First-principles data

We ran r2SCAN on L21 TiFe2Sn (ε_biax = -2.4% in the (001) plane, all other strains zero) and found that its calculated min. direct gap is 0.320 eV.
When Sc2Se3 (Pnma) (+2% biaxial strain in the (100) plane, other dimensions held) is calculated with PBE0, the calculated min. direct gap is 1.837 eV. In experiments on unstrained Sc2Se3 (Fddd), the band gap is 2.13 eV.
We ran HSE06 on a 2D form of GaTe (in-plane ε_xx = ε_yy = +1.6%) and found that its calculated min. direct gap is 2.029 eV.
We ran HSE06@PBE on Hf3Si3N8 (R3, no. 146) (+2.25% strain along [0001], no Poisson relaxation) and found that its calculated min. direct gap is 3.981 eV.
When InAl4As4Sb (Imm2) (+2.4% uniaxial strain along [100]) is calculated with TPSS, the calculated min. direct gap is 0.977 eV.
When Sr2HfSnO6 (I4/m, no. 87) ((001) plane strained biaxially by +1.5%) is calculated with HSE06@PBE, the calculated min. direct gap is 5.770 eV.
We ran LDA on PbZnO2 (P4mm, no. 99) and found that its calculated min. direct gap is 1.790 eV.
When vacancy-ordered double perovskite Cs2PtCl6 ((001) plane strained biaxially by -1.5%) is calculated with HSE06@PBE, the calculated min. direct gap is 3.329 eV. Experiment gives unstrained Cs2PtCl6 (Fm-3m) an optical gap of 2.16 eV (powder).
When SnWS5 (C2) (+4.5% shear strain between [010] and [100]) is calculated with HSE06@PBE (remark: doubtful: the cells may differ in a second way, such as a distortion that only some of them made, so their differences needn't come from the stated change), the calculated min. direct gap is 1.158 eV.
When PbF2 (Fm-3m, no. 225) ((001) plane strained biaxially by +1.2%) is calculated with GW (G0W0 from PBE), the calculated min. direct gap is 6.478 eV. In experiments on unstrained PbF2 (CaF2 type, Fm-3m), the band gap is 5.0 eV (approximate).
We ran HSE06 on 1T-SnSe2 (P-3m1, no. 164) and found that its calculated min. direct gap is 1.388 eV. As measured, SnSe2 (P-3m1) has a smallest direct gap of 1.97 eV (CdI2 type, single crystal, 77 K, allowed direct transitions, optical absorption edge).
When HfGeSi2O8 (Immm) is calculated with PBEsol+U, the calculated min. direct gap is 2.329 eV.
When a 2D form of GeBi2Te4 (in-plane ε_xx = ε_yy = +1.5%) is calculated with PBE, the calculated min. direct gap is 0.490 eV.
We ran HSE06@PBE on Na2SrGeS4 (I-42m, no. 121) and found that its calculated min. direct gap is 3.637 eV. When Na2SrGeS4 (R3c) is measured, the optical gap is 3.8 eV (at an unstated temperature, from the absorption edge).
When NaBiTi2O6 (R3) (at 4 GPa) is calculated with HSEsol, the calculated min. direct gap is 3.959 eV. Experimentally, Bi0.5Na0.5TiO3 (rhombohedral perovskite, R3c) at ambient pressure has a band gap of 3.3 eV.
When InN (F-43m, no. 216) (+2% axial strain in the [111] direction) is calculated with HSEsol, the calculated min. direct gap is 0.256 eV. As measured, unstrained InN (zincblende, F-43m) has a band gap of 0.61 eV (direct).